We ran rev-vdW-DF2 on Ti3NbSe8 (P-3m1) and found that its volume is 21.5 Å^3/atom.
When Cs2Rh2NiS4 (Cmme, orthorhombic) ((001) in-plane biaxial strain of -0.8%) is calculated with HSE06, the volume is 25.5 Å^3/atom.
We ran PBEsol on Ag (Fm-3m) (-1.5% biaxial strain in the (111) plane) (remark: doubtful: the k-mesh, or the interpolation on it, may be too coarse) and found that its volume is 16.3 Å^3/atom. In the lab, unstrained Ag (Fm-3m) shows a volume of 17.05 Å³/atom (293 K, diffraction).
When Y5SeP4 (R-3m) is calculated with r2SCAN, the volume is 23.1 Å^3/atom.
We ran r2SCAN+rVV10 on PdCrSe4 (P2/m, monoclinic) and found that its volume is 20.3 Å^3/atom.
We ran MACE-MPA-0 (machine-learned potential) on SnTe3 (P4/nmm) and found that its volume is 32.6 Å^3/atom.
We ran PET-OMat-S (machine-learned potential) on TaGe2 (I4/mmm) and found that its volume is 16.5 Å^3/atom. Experimentally, TaGe2 (P6222) has a volume of 15.79 Å³/atom (diffraction).
We ran HSE06 on ZrSiS4 (I41/amd, tetragonal) and found that its volume is 21.0 Å^3/atom.
We ran HSE06 on BaCdO2 (P4/mmm) and found that its volume is 17.4 Å^3/atom. In experiments on BaCdO2 (Pnma), the volume is 16.86 Å³/atom (diffraction).
When Te2Se (P-3m1, trigonal) is calculated with LDA, the volume is 27.0 Å^3/atom.
When LaRu2In2B (P4/mmm, tetragonal) is calculated with PET-OMat-S (machine-learned potential), the volume is 19.0 Å^3/atom.
When Ba2CoCuN (P4/mmm, tetragonal) is calculated with BEEF-vdW, the volume is 23.7 Å^3/atom.
When UPt2Sn (P63/mmc, hexagonal) ((0001) in-plane biaxial strain of +2.4%) is calculated with PBEsol, the volume is 21.3 Å^3/atom.
We ran PBEsol on Y2ScInN4 (C2, monoclinic) and found that its volume is 13.1 Å^3/atom.
We ran OFR2 on In6P3AsSb2 (P3m1, trigonal) and found that its volume is 28.7 Å^3/atom.
We ran PET-MAD-S 1.6 (machine-learned potential) on MgCdHg2Se4 (P-1, triclinic) ((010) in-plane biaxial strain of +2.4%) and found that its volume is 28.0 Å^3/atom.
When HgZn5S5Se (P3m1, trigonal) (under uniaxial strain of -0.8% in the [0001] direction) is calculated with PBEsol, the volume is 20.6 Å^3/atom.
We ran HSE06 on K2BaIrO4 (I-4m2, tetragonal) and found that its volume is 17.8 Å^3/atom.
When Li2MgNi3H9 (P-3m1, trigonal) ((0001) in-plane biaxial strain of -1.5%) is calculated with r2SCAN, the volume is 6.7 Å^3/atom.
We ran PBEsol on In4AlSb5 (Cm, monoclinic) and found that its volume is 33.5 Å^3/atom.
We ran r2SCAN on LiCa2RuO6 (I4/m, tetragonal) (under uniaxial strain of -0.8% in the [110] direction) and found that its volume is 10.9 Å^3/atom.
We ran r2SCAN on GdCoPb5 (P4/mmm) and found that its volume is 26.5 Å^3/atom.
When Al5InSb2As4 (P3m1, trigonal) is calculated with r2SCAN, the volume is 25.9 Å^3/atom.
We ran rev-vdW-DF2 on BiTaSe4 (C2/m, monoclinic) and found that its volume is 26.2 Å^3/atom.